First-principles data

1. Pb₃Hg₄Se₂Te₅ (R3m): DFT (PBEsol) mean atomic volume 37 Å³ per atom
2. W₂Co₃PtNi₂ (Pmm2), -1.5% uniaxial strain along [001]: hybrid DFT (HSE06) mean atomic volume 12 Å³ per atom
3. Hg₃ZnS₂Se₂ (Cmm2), -1% uniaxial strain along [100]: mBEEF mean atomic volume 26 Å³ per atom
4. As₈Te₃ (R3̄m), at 1 GPa: rev-vdW-DF2 mean atomic volume 24 Å³ per atom
5. Ir₄Ni (C2/m), at 8 GPa: DFT (PBEsol) mean atomic volume 13 Å³ per atom
6. UNBr (uranium nitride bromide) (P4/nmm): rVV10 mean atomic volume 21 Å³ per atom; vs experiment: volume = 20.61 Å³/atom (diffraction)
7. CH4N2O (Pnma), at 6 GPa: HSE06+D3 mean atomic volume 7 Å³ per atom
8. YMoN₃ (Ama2): DFT (r2SCAN) mean atomic volume 15 Å³ per atom
9. Zr2SiGeO8 (I-4m2): DFT (PBEsol) mean atomic volume 11 Å³ per atom
10. Ga5N2PSb2 (R3m), at 10 GPa: DFT (r2SCAN) mean atomic volume 17 Å³ per atom
11. PbMoO₄ (lead molybdate) (I4₁/a), at 16 GPa: DFT (PBEsol) mean atomic volume 13 Å³ per atom; vs experiment: PbMoO4 (I41/a) at ambient pressure: volume = 14.88 Å³/atom (diffraction)
12. Hg₄SSe₂Te (P2/m): PET-OMAD-S (machine-learned potential) mean atomic volume 23 Å³ per atom
13. LaCoNiGa₅ (C2/c): SevenNet-0 (machine-learned potential) mean atomic volume 17 Å³ per atom
14. Ba₂GaNbO₆ (P4/mmm), -1.6% uniaxial strain along [100]: MACE-MPA-0 (machine-learned potential) mean atomic volume 14 Å³ per atom
15. RuCo₆ (C2/m), +0.5% biaxial strain in the (100) plane: MACE-MPA-0 (machine-learned potential) mean atomic volume 11 Å³ per atom
16. Co₂Ir₃NiAl₆ (Pm): DFT (PBEsol) mean atomic volume 12 Å³ per atom
17. CrGa₁₂ (Im3̄): hybrid DFT (HSE06) mean atomic volume 16 Å³ per atom
18. C₅H₄N₂O₂ (P2₁/m), -3% uniaxial strain along [010]: r²SCAN+D3(BJ)-ATM mean atomic volume 9 Å³ per atom; vs experiment: unstrained C5H4N2O2 (P21/m): volume = 10.17 Å³/atom (293 K, diffraction)
19. Mg₄MnCd₃S₄Te₄ (Cm), +4.5% uniaxial strain along [010]: DFT (PBEsol) mean atomic volume 28 Å³ per atom
20. Ag₂Cu₂O₃ (I4₁/amd), at 9 GPa: SevenNet-l3i5 (machine-learned potential) mean atomic volume 13 Å³ per atom; vs experiment: Ag2Cu2O3 (I41/amd) at ambient pressure: volume = 13.22 Å³/atom (diffraction)
21. Hg₂Ge₂SeS (P2₁/m): DFT (PBEsol) mean atomic volume 24 Å³ per atom
22. MgCdHg₂Se₄ (I4̄2m), +1% biaxial strain in the (110) plane: DFT (r2SCAN) mean atomic volume 29 Å³ per atom
23. CoSn (P2₁/c): PET-OMat-S (machine-learned potential) mean atomic volume 16 Å³ per atom
24. Li₂CdSTe (P3m1): PET-OMat-S (machine-learned potential) mean atomic volume 23 Å³ per atom